First-principles data

PBE+D3(BJ) predicts that NbVS4 (P-6m2, hexagonal) has a ρ of 4.278 g cm⁻³, an average nearest-neighbor distance ⟨d_NN⟩ of 2.408 Å, a unit-cell edge length a of 3.229 Å, a c lattice constant of 11.70 Å and a mean bond length between the Nb site and its 6 nearest neighbours of 2.449 Å.
DFT (PBE) gives TiPdSi2 (Pmc21) a DOS near E_F (about ±0.2 eV) of 0.425 states/eV per atom.
Experiment gives unstrained AlCl3 (C2/m) a volume of 22.09 Å³/atom (diffraction). revPBE+D3(BJ) predicts that aluminum trichloride (AlCl3) (C2/m, monoclinic) (ε_biax = +1% in the (001) plane) has a cell volume per atom of 21.8 Å3/atom.
HSEsol gives ordered Ge2.5Si0.5N4 (Pm, monoclinic) a calculated lowest direct bandgap of 3.614 eV.
Measurements on NaBF4 (Cmcm) find a = 6.837, b = 6.262, c = 6.792 Å (diffraction, on the paper's own axes) and a density of 2.47 g/cm³ (293.15 K). DFT (PBEsol) gives ferruccite (NaBF4) (Cmcm) a unit-cell edge length a of 6.829 Å, a length of lattice vector b of 6.170 Å, a c lattice constant of 6.835 Å, a ρ of 2.532 g cm⁻³ and an average nearest-neighbor distance ⟨d_NN⟩ of 1.559 Å.
DFT (PBE) predicts that Li2BiNbO6 (Amm2, orthorhombic) has a unit-cell edge length a of 5.889 Å, a length of lattice vector b of 6.776 Å, a c lattice constant of 7.706 Å, a ρ of 4.447 g cm⁻³, an average nearest-neighbor distance ⟨d_NN⟩ of 1.942 Å and a min. Nb–1NN distance of 1.786 Å.
GW (G₀W₀@PBE) predicts that Al3As2Sb (P3m1, trigonal) (-1.5% [0001] uniaxial strain) has a calculated lowest direct bandgap of 1.377 eV.
DFT (PBE) predicts that MnNiZn2Te4 (Pmm2, orthorhombic) (ε_biax = +1% in the (001) plane) (remark: doubtful) has a distance from zinc to the furthest atom in its first coordination sphere of 2.689 Å and an out-of-plane strain ε_⊥ for the (001) orientation of -1.273 %.
GFN1-xTB (tight binding) predicts that ordered AlP0.25As0.75 (Cm, monoclinic) has a shear modulus (VRH average) of 30.37 GPa, a Young's modulus E in the Hill approximation of 79.28 GPa, a VRH Poisson's ratio of 0.305, a Vickers hardness predicted by an empirical model of 4.586 GPa, a polycrystalline longitudinal sound velocity of 5.558 km s⁻¹ and a polycrystalline shear wave velocity of 2.944 km s⁻¹.
DFT (PBE) predicts that In5ScN6 (Cm, monoclinic) has a formation enthalpy of -0.36 eV atom⁻¹.
PET-OMat-S (machine-learned potential) gives Nb3Al5 (Pmmm, orthorhombic) (remark: without LO-TO splitting) a highest phonon wavenumber at q = 0 (without LO–TO splitting) of 352 cm^-1.
Experimentally, CuBr (F-43m) has a band gap of 3.0 eV (zincblende, direct, approximate). HSE06 hybrid DFT predicts that gamma-CuBr (F-43m) has a calculated band gap of 1.66 eV.
DFT (PBE) gives ordered In0.5Ga0.5AlO3 (R3, rhombohedral) (remark: doubtful) a hole eff. mass (directional harmonic avg.) of 1.737 m₀.
Measurements on PbS (Fm-3m) find a band gap of 0.41 eV (bulk). DFT (PBEsol) gives galena (lead sulphide) (Fm-3m, cubic) a calculated band gap of 0.38 eV.
DFT (PBEsol) gives ZrVSiGe (Pmm2, orthorhombic) (ε_biax = -1.2% in the (001) plane) a unit-cell edge length a of 3.454 Å, a length of lattice vector b of 3.880 Å, a c lattice constant of 4.732 Å, a ρ of 6.360 g cm⁻³, an average nearest-neighbor distance ⟨d_NN⟩ of 2.622 Å and a min. Ge–1NN distance of 2.613 Å.
DFT-LDA predicts that SnSi2C3 (I-4m2, tetragonal) has a lowest zone-center optical phonon frequency (negative if imaginary) of 199.0 cm^-1.